Simulation summary

GGA-PBE gives orthorhombic ordered Na0.75Rb0.25F (space group Imma, No. 74) (ordering with Imma symmetry, 50% of pairs unlike) an average electron effective mass of 0.56 mₑ.
rVV10 predicts that monoclinic SiSBr2 (space group C2/m, No. 12) has a V/N of 27 Å^3/atom.
In the lab, Fe (Im-3m) shows a bulk modulus of 160 GPa (bcc). SevenNet-0 (machine-learned potential) gives ferrite (Fe) a bulk modulus B of 96 GPa.
GGA-PBEsol gives trigonal ordered ZnS0.5Se0.5 (space group P3m1, No. 156) a calculated energy band gap of 1.5 eV.
GGA-PBEsol gives Li8PtO6 (space group R-3) (at 5 GPa) a static dielectric constant of 9.
Measurements on AlAs (F-43m) find a volume of 22.67 Å³/atom (diffraction). GGA-PBEsol gives zinc-blende AlAs (space group F-43m) a V/N of 23 Å^3/atom.
rigid-ion Morse (force field) predicts that orthorhombic ordered Sn0.5Si0.5O2 (space group Cmmm, No. 65) (-0.75% biaxial strain parallel to (001)) has an E_strained − E_unstrained of 1.768 meV atom⁻¹ and a mean biaxial stress (tension positive) of -3.772 GPa.
PBE+U gives rhombohedral Gd2Ni14Sn3 (space group R3m, No. 160) an E_form of -0.3 eV per atom.
PBE+D3(BJ) predicts that trigonal Zr2SSe2Te (space group P3m1, No. 156) (under uniaxial strain of +2% in the [1-100] direction, other dimensions fixed) has a calculated energy band gap of 0.0 eV.
PW91 predicts that trigonal Zn3S2Se (space group P3m1, No. 156) (at a pressure of 6 GPa) has an average electron effective mass of 0.16 mₑ.
GGA-PBEsol gives BiFeO3 (space group R3c) (+0.5% biaxial strain in the (0001) plane) (remark: not the ground state) a relative change in the (0001) interplanar spacing of -0.518 %.
WC gives trigonal MgGeN2 (space group P3m1, No. 156) (remark: doubtful: the gap is so narrow that the bands may be inverted) a hole effective mass (harmonic mean over directions) of 0.396 mₑ.
HSE predicts that rhombohedral ScGaO3 (space group R3c, No. 161) has a calculated energy band gap of 5.7 eV.
GGA-PBEsol predicts that hexagonal Ag3Zn3Ga2 (space group P-6m2, No. 187) has an E_form of 0.0 eV per atom.
GGA-PBEsol predicts that monoclinic Al5InGa2Sb2As6 (space group Pm, No. 6) (uniaxial [010] strain of +1%) has a calculated min. direct gap of 0.627 eV.
rVV10 predicts that tetragonal Ba2TiRuO6 (space group P4/mmm, No. 123) has a net magnetization of 0.1 μB per atom.
r²SCAN predicts that Ti6C5N (space group P-3m1) (on the lattice of Zr6C5N) has a mean NN distance of 2.304 Å and a mean distance d_avg of the 6 nearest atoms from the Ti site of 2.349 Å.
GGA-PBE predicts that orthorhombic ordered LaAl1.5In0.5 (space group Pmm2, No. 25) has a density of electronic states g(E) within roughly 0.2 eV on either side of the Fermi level of 0.518 states/eV per atom.
BLYP gives orthorhombic IrCo3 (space group Pmm2, No. 25) a V/N of 13 Å^3/atom.
DFT-LDA gives tetragonal Pb3SnTi2O9 (space group P4mm, No. 99) a calculated min. direct gap of 2.051 eV.
GGA-PBEsol predicts that rhombohedral KLiNb2O6 (space group R3, No. 146) (with the lattice vectors of LiAgNb2O6) has a calculated energy band gap of 3.7 eV.
PBE0@PBE gives LiF2H (space group R-3m) (+2% biaxial strain in the (0001) plane, other dimensions held) a calculated min. direct gap of 10.90 eV.
GGA-PBEsol predicts that tetragonal RuIrCuAl (space group P4mm, No. 99) has an in-plane ρ_0 × λ (⊥ c) of 7.533 10⁻¹⁶ Ω m² and a ρ_0 × λ (∥ c) of 22.10 10⁻¹⁶ Ω m².
GGA-PBEsol gives CuPt-ordered InSb0.5As0.5 (remark: doubtful) a density of electronic states g(E) within roughly 0.2 eV on either side of the Fermi level of 0.036 states/eV per atom.